Calculated properties

Q: What does HSE06 give for Ca₃GeSe₄ (#160)?
A: The calculated smallest direct gap is 1.38 eV.

Task: estimate the HSE06 result for Ba2CdAs2 (Ibam).
Answer: calculated smallest direct gap 1.42 eV

Task: estimate the HSE06 result for Tl₁₇O₇Br₃ (#194).
Answer: calculated smallest direct gap 1.35 eV

As measured, CdIn2Se4 (P-42m) has a smallest direct gap of 1.72 eV (photocurrent spectral response in a photoelectrochemical cell) and a density of 5.54 g/cm³ (direct experimental density, not x-ray).
Task: estimate the HSE06+D3 result for cadmium indium selenide (#166).
Answer: calculated smallest direct gap 0.83 eV, density ρ 5.82 g/cc and energy relative to competing phases 42 meV atom⁻¹

Task: estimate the HSE06 result for antimony trifluoride (#160).
Answer: calculated smallest direct gap 6.95 eV

Experimentally, PdS2 (Pbca) has a density of 4.75 g/cm³.
Task: estimate the HSE06 result for palladium disulfide (#61).
Answer: calculated smallest direct gap 2.40 eV, density ρ 4.27 g/cc and energy relative to competing phases -34 meV atom⁻¹

Task: estimate the HSE06 result for NaAu(SO₄)₂ (#14).
Answer: calculated smallest direct gap 3.53 eV and bandgap calculated with spin–orbit coupling (SOC) 3.58 eV

Task: estimate the HSE06+D3 result for LaHgI₅ (lanthanum mercury iodide) (#8).
Answer: calculated smallest direct gap 2.24 eV, bandgap calculated with spin–orbit coupling (SOC) 1.90 eV, density ρ 5.91 g/cc and energy relative to competing phases 46 meV atom⁻¹

Q: What does optB86b-vdW give for Te₃I₂ (#12)?
A: The calculated smallest direct gap is 0.20 eV.

Task: estimate the HSE06 result for NaBa2IO6 (Fm-3m).
Answer: calculated smallest direct gap 4.39 eV

In experiments on CdSiP2 (I-42d), the smallest direct gap is 2.71 eV (chalcopyrite, 90 K, thermoreflectance).
Task: estimate the HSE06 result for CdSiP2 (I-42d).
Answer: calculated smallest direct gap 1.98 eV

Measurements on Ag2Se (P212121) find a band gap of 0.2 eV (polycrystal). Measurements on Ag2Se (orthorhombic, P212121) find a density of 8.2 g/cm³.
Task: estimate the HSE06 result for silver selenide (#129).
Answer: calculated smallest direct gap 2.62 eV, density ρ 6.16 g/cc and energy relative to competing phases -51 meV atom⁻¹